DFT results

Compound; Space group; measured; Method; Result
tetragonal SrNiSi3; No. 107; -; GGA-PBEsol; "phonon-limited resistivity at 300 K along the best direction 14.91 μΩ cm; ratio of the highest to the lowest resistivity by direction 1.97; phonon-limited resistivity at 77 K by Ziman's formula 1.83 μΩ cm; rise of the phonon-limited resistivity with temperature at 300 K 0.40 % per K; Drude lifetime of the electrons at 300 K 11.6 fs; plasma energy in PBEsol 4.86 eV"
beta-caesium tin bromide; -; -; r²SCAN; "electronic permittivity 5.67; lowest optical vibration at Γ -37 cm⁻¹; highest vibration at Γ, with the longitudinal shift 154 cm⁻¹"
rhombohedral Cs3SbTe3; No. 160; -; DD-RSH-CAM with spin-orbit coupling; computed band gap 2.4 eV
RbCaAg2Te4; I4mm; -; r²SCAN+rVV10; magnetic moment 0.0 μB per atom
Dy2Pd3PbBi; R3m; -; r²SCAN; formation energy -0.8 eV per atom
gasparite-(La) (lanthanum orthoarsenate); -; -; r²SCAN; volume 14 Å³ per atom
monoclinic K2S2O5; No. 11; volume 17.50 Å³/atom (diffraction); r²SCAN+rVV10; volume 17 Å³ per atom
hexagonal SrInPbH; No. 186; -; r²SCAN; magnetic moment 0.0 μB per atom